Calculated properties

According to DFT-LDA, N2 Si1 (space group Pa-3) (+2.4% biaxial strain in the (001) plane) has a static k value of 12.

At the r2SCAN meta-GGA level, Ag3 Br6 Lu1 (space group R3) shows a static k value of 10.

At the DFT (PBEsol) level, Al2 B1 Ga2 P5 (space group R3m) (+0.5% biaxial strain in the (10-10) plane) (remark: doubtful) shows a static k value of 12.

At the DFT (PBEsol) level, Li2LaAlO4 (space group I-42m) (+1.6% biaxial strain in the (110) plane) shows a static k value of 15.

At the DFT (PBEsol) level, Au1 La1 O2 (space group R-3m) shows a static k value of 13.

At the DFT (PBEsol) level, Ba3 Bi1 Ca3 H3 Sb2 (space group R32) (remark: doubtful) shows a static k value of 20.

At the DFT (PBEsol) level, Al1 Mg2 N1 O2 (space group Cmc21) shows a static k value of 7.

At the r2SCAN meta-GGA level, Na3Ba2CaP2Bi (space group Amm2) (remark: doubtful) shows a static k value of 24.

At the DFT (PBEsol) level, dolomite-type SrMgC2O6 (+1% biaxial strain in the (0001) plane) shows a static k value of 9.

According to DFT (PBEsol), BiGaSeO6 (space group P312) has a static k value of 28.

According to r2SCAN meta-GGA, Na2GeN2 (space group I4/mmm) (remark: doubtful) has a static k value of 8.

At the r²SCAN+D4 level, Al1 In1 La2 O6 (space group R-3) shows a static k value of 30.

At the r2SCAN meta-GGA level, thortveitite-type Sc2Ge2O7 (+3% biaxial strain in the (100) plane, other dimensions held) shows a static k value of 15.

At the r2SCAN meta-GGA level, B3 BeSe (-0.5% biaxial strain in the (001) plane) shows a static k value of 7.

According to r2SCAN meta-GGA, GeS2 (space group Fdd2) (+4.5% shear strain between [001] and [010]) has a static k value of 6.

At the r2SCAN meta-GGA level, SrGeF6 (space group Fm-3m) (-2.4% biaxial strain in the (111) plane) shows a static k value of 4.

At the r2SCAN meta-GGA level, Cl1 H1 O1 Rb2 (space group P21/m) shows a static k value of 6.

According to r2SCAN meta-GGA, Al1 Cu1 S2 (space group P42/m) has a static k value of 5. Experiment gives Al1 Cu1 S2 (I-42d) a static permittivity of 7.

According to DFT (PBEsol), O12 Pb1 Sr4 Zr3 (space group P-1) has a static k value of 32.

At the r2SCAN meta-GGA level, F6 Li1 Rb1 Zr1 (space group P312) shows a static k value of 6.

According to DFT (PBEsol), Cu2 S2 Si1 Te2 Zn1 (space group C2) (remark: doubtful) has a static k value of 13.

At the DFT (PBEsol) level, Ga1 O6 Sc3 (space group Cmc21) (at 12 GPa) shows a static k value of 15.

At the DFT (PBEsol) level, Ba2 La1 O6 Ta1 (space group C2/m) shows a static k value of 40. When Ba(La0.5Ta0.5)O3 (alloy) is measured, the static permittivity is 27.1 (ceramic, at 8.7 GHz).

At the DFT (PBEsol) level, Be1 Cd4 Se5 (space group I-4) (remark: doubtful) shows a static k value of 11.

According to r2SCAN meta-GGA, Ba2 Ge1 O6 Sn1 (space group P21) has a static k value of 11.

At the r2SCAN meta-GGA level, Ag2 Cu1 Ta1 Te4 (space group P-42m) (at 6 GPa) shows a static k value of 10.

At the DFT (PBEsol) level, In1 O8 Rh3 Sr2 (space group R3m) (remark: doubtful) shows a static k value of 12.

At the DFT (PBEsol) level, K3F2Cl (space group Immm) shows a static k value of 7.

According to DFT-LDA, KAgF6 (space group R-3m) (at 4.5 GPa) has a static k value of 5.

According to DFT (PBEsol), ordered Cs0.4Li0.6I (space group C2/m) has a static k value of 9.

According to DFT (PBEsol), Rb1 Se2 Ta1 (space group P-6m2) (remark: doubtful) has a static k value of 14.

According to DFT (PBEsol), In1 K1 O2 (space group R-3m) (on the lattice of KLuO2) has a static k value of 11.